PBE+D3(BJ) run on trigonal AuBiPF [P3m1] finished: E_form = -0.40 eV/atom
DFT (LDA) run on CuGaF2Cl2 [P4mm] finished: E_form = -1.38 eV/atom
DFT (PBE) run on hexagonal TiSiC2 [P63mc] finished: E_form = -0.14 eV/atom
SCAN run on trigonal MgHg3S2Se2 [P3m1] (remark: doubtful: it includes the strain energy of another functional's geometry) finished: E_form = -0.51 eV/atom
DFT (r2SCAN) run on tetragonal NbWO4 [I-4m2] (remark: doubtful: it includes the strain energy of another functional's geometry) finished: E_form = -2.34 eV/atom
DFT (r2SCAN) run on orthorhombic MnPdCoNi5 [Pmm2] (remark: doubtful: it includes the strain energy of another functional's geometry) finished: E_form = -0.05 eV/atom
DFT (PBEsol) run on orthorhombic AgPd2Sn [Pmm2] finished: E_form = -0.35 eV/atom
revTPSS run on tetragonal Ru2PtNiAl4 [P4/mmm] (remark: doubtful: it includes the strain energy of another functional's geometry) finished: E_form = -0.79 eV/atom
DFT (r2SCAN) run on CrB-type SrSi [Cmcm] finished: E_form = -0.55 eV/atom [lab value: formation enthalpy = -103.4 kJ/mol (powder, 298 K, Knudsen effusion mass spectrometry and weight loss)]
DFT (PBEsol) run on tetragonal Sr2TiPbO6 [P4/mmm] finished: E_form = -2.45 eV/atom
DFT (PBE) run on tetragonal ScNbO4 [P-4m2] finished: E_form = -2.99 eV/atom
DFT (r2SCAN) run on monoclinic ordered Hg0.125Mg0.875Te [Pm] finished: E_form = -0.95 eV/atom
PET-OMAD-S (machine-learned potential) run on In2SeS, sheet finished: E_form = -0.49 eV/atom
DFT (LDA) run on GaAlP2 [Cm] finished: E_form = -0.52 eV/atom
DFT (PBEsol) run on Sc2In2AlN5 [R3m] finished: E_form = -0.99 eV/atom
DFT (r2SCAN) run on α-quartz GeO2 [P3221] (remark: doubtful: it includes the strain energy of another functional's geometry) finished: E_form = -1.72 eV/atom [lab value: formation enthalpy = -555 kJ/mol (β, trigonal)]